Simulation summary

[HSE06] perovskite MgGeO3: calculated minimum direct band gap = 4.993 eV [experiment: MgGeO3 (Pbca): optical gap = 5.68 eV (polycrystal, 295 K, diffuse reflectance)]
[evGW0@PBEsol] triclinic BaAl2SiSe6 in P1, +1.2% biaxial strain in the (010) plane: calculated minimum direct band gap = 3.849 eV
[r2SCAN0] cubic Na3YO3 in Pm-3m, on the lattice of Na3LaO3: calculated minimum direct band gap = 3.890 eV
[LDA] Ba4SSe3 in Cmmm, -1.2% biaxial strain in the (100) plane: calculated minimum direct band gap = 1.817 eV